Calculated properties

Formula & Space group & Case & Functional & Remark & Maximum zone-center phonon frequency (no LO-TO splitting) [1/cm] & lab value \\
\hline
Al$_2$CuIr & P4/mmm & - & PBEsol & without LO-TO splitting & 398 & - \\
InCuPd$_2$ & P3m1 & - & r2SCAN & without LO-TO splitting & 228 & - \\
InSb (indium antimonide) & F-43m & on the lattice of GaSb & PET-OMAD-S (machine-learned potential) & without LO-TO splitting & 225 & unstrained InSb (zincblende, F-43m): highest zone-centre phonon 179.6 cm⁻¹ (300 K, polarized micro-Raman) \\
MoVTaC$_2$ & R3m & - & r2SCAN & without LO-TO splitting & 666 & - \\
NbVC & P3m1 & - & PET-OMAD-S (machine-learned potential) & without LO-TO splitting & 649 & - \\
δ-tungsten mononitride & - & - & PET-OMAD-S (machine-learned potential) & without LO-TO splitting & 470 & - \\
CaCu5-type Cu$_5$Sr & P6/mmm & - & PET-OMAD-S (machine-learned potential) & without LO-TO splitting & 244 & - \\
SbCuS$_2$ & P3m1 & - & revPBE & without LO-TO splitting & 293 & SbCuS2 (orthorhombic chalcostibite, Pnma): highest zone-centre phonon 332 cm⁻¹ (film, Raman spectroscopy) \\
zinc-blende ZnSe & F-43m & -1% biaxial strain in the (111) plane & PBE & without LO-TO splitting & 200 & unstrained ZnSe (zinc blende, F-43m): highest zone-centre phonon 205 cm⁻¹ (powder, 300 K, Raman scattering) \\
T2-Al$_2$MgC$_2$ & - & at 8 GPa & PBEsol & without LO-TO splitting & 689 & - \\
Heusler GaPd$_2$Sc & - & - & LDA & without LO-TO splitting & 244 & - \\
hcp Sn & P63/mmc & - & PBEsol & without LO-TO splitting & 109 & Sn (β-Sn, I41/amd): highest zone-centre phonon 126.6 cm⁻¹ (Γ5 mode, zero-pressure value of fit to pressure data, Raman spectroscopy) \\